Simulation summary

crystal & space group & theory & formation energy from the elements [eV per atom] & measured \\
\hline
Pb$_2$CdO$_2$Cl$_2$ & C2/m & r2SCAN+rVV10 & -1.43 & - \\
iron platinum (FePt) & R$\bar{3}$m & r2SCAN & -0.19 & FePt (P4/mmm): formation enthalpy = -45.9 kJ/mol (give or take 0.02) \\
Pr$_{24}$Mg$_7$Mo & P4/mmm & r2SCAN & 0.04 & - \\
MgCdZn$_2$Se$_4$ & I$\bar{4}$2m & r2SCAN+rVV10 & -0.94 & - \\
Cd$_2$GeTe$_4$ & I$\bar{4}$ & r2SCAN & -0.34 & - \\
NiSi$_8$As$_8$S$_7$ & P1 & r2SCAN+rVV10 & -0.25 & - \\
costibite CoSbS & Pmn21 & r2SCAN+rVV10 & -0.39 & - \\
V$_{16}$TeSe$_{15}$ & Fmm2 & r2SCAN & -1.02 & - \\
Pb3SiO5 & P21 & r2SCAN & -1.87 & - \\
Cu24Ta8OSe31 & R3m & r2SCANh & -0.67 & - \\
W$_2$OsB$_2$ & Pnnm & r2SCAN & -0.27 & - \\
Ti3GaO & Cmcm & LDA & -1.56 & - \\
Ni8GaAs2 & Immm & PBEsol & -0.27 & - \\
Ca2Hg7 & P-3m1 & r2SCAN & -0.36 & - \\
Mn$_2$CoAl & F$\bar{4}$3m & r2SCAN & -0.29 & - \\
Pd$_3$Te$_2$ & Cmcm & PBEsol & -0.35 & - \\
HfTi$_2$C$_2$ & C2/c & r2SCAN & -0.83 & - \\
MnTi5Nb18O36 & P3 & r2SCAN+U & -2.78 & - \\
Ag2CdGeSeS3 & Cm & r2SCAN & -0.42 & - \\
MnFe$_6$Co & R$\bar{3}$m & r2SCAN & -0.01 & - \\
Mg$_2$VO$_4$Br & Pbcm & r2SCAN & -2.59 & - \\
NbSe$_2$Br$_2$ & P$\bar{1}$ & r2SCAN+rVV10 & -0.90 & - \\
BaPb$_3$Te$_4$ & R$\bar{3}$m & r2SCAN+rVV10 & -0.87 & - \\
HgGa$_2$Se$_2$ & R$\bar{3}$m & rev-vdW-DF2 & -0.42 & - \\
ThCu$_3$ & Pmmn & r2SCAN & -0.10 & - \\
LiRhPb$_2$ & Cmcm & r2SCAN & -0.18 & - \\
U$_3$Ni$_3$Bi$_4$ & I$\bar{4}$3d & r2SCAN & -0.36 & - \\
Ta3Co5 & R-3m & r2SCAN & -0.09 & - \\
Li$_2$BaAu & R3m & r2SCAN+rVV10 & -0.37 & - \\
Ce$_2$Ta$_3$O$_8$Se$_2$ & Pnnm & r2SCAN & -3.01 & - \\
CuTi$_2$O$_5$ & C2/c & r2SCAN+U & -2.62 & - \\
NaInS$_2$ & R$\bar{3}$m & r2SCAN & -1.11 & - \\